DFT results

When Os2B3 (P63/mmc) is calculated with r2SCAN+rVV10, the formation energy is -0.27 eV/atom. We ran HSE06 on HfSi31 (I-43m) and found that its formation energy is 0.08 eV/atom. When AlB2-type ZrB2 (P6/mmm) is calculated with r2SCAN+rVV10, the formation energy is -1.09 eV/atom. Experimentally, it has a formation enthalpy of -322.6 kJ/mol (single crystal, 298.15 K, recommended value). We ran r2SCAN on Heusler LiNi2Ge (Fm-3m) and found that its formation energy is -0.32 eV/atom. When Na7Lu8PdS16 (R3m) is calculated with PBEsol, the formation energy is -1.75 eV/atom. When zinc-blende ZnS (F$\bar{4}$3m, #216) is calculated with r2SCAN, the formation energy is -0.98 eV/atom. In the lab, ZnS (F-43m) shows a formation enthalpy of -205.98 kJ/mol (298 K, more stable of two crystalline forms). When ScAuGe (P63mc) is calculated with r2SCAN, the formation energy is -0.79 eV/atom. When Ga27As26Se (F-43m) is calculated with r2SCAN, the formation energy is -0.44 eV/atom. When CoGa3 (P42/mnm) (no spin) is calculated with r2SCAN, the formation energy is -0.18 eV/atom. Experiment gives CoGa3 (P42/mnm) a formation enthalpy of -118 kJ/mol (give or take 0.023, by high-temperature direct synthesis calorimetry). We ran r2SCANh on wurtzite GaN and found that its formation energy is -0.68 eV/atom. In experiments on it, the formation enthalpy is -160 kJ/mol. We ran r2SCAN on cristobalite-type BPO$_{4}$ (I$\bar{4}$, #82) and found that its formation energy is -2.48 eV/atom. We ran r2SCAN+rVV10 on YGaI (P-3m1) and found that its formation energy is -1.23 eV/atom. When La$_{2}$SnTe (P4/mmm, #123) is calculated with r2SCAN+rVV10, the formation energy is -1.43 eV/atom. We ran r2SCAN on Ca$_{15}$NiS$_{16}$ (I4/mmm, #139) (no spin) and found that its formation energy is -2.25 eV/atom. When Ce2SbTe (P4/mmm) is calculated with r2SCAN+rVV10, the formation energy is -1.56 eV/atom. When tetragonal Mo$_{2}$B is calculated with r2SCAN+rVV10, the formation energy is -0.34 eV/atom. In experiments on it, the formation enthalpy is -25.5 kcal/mol (298 K).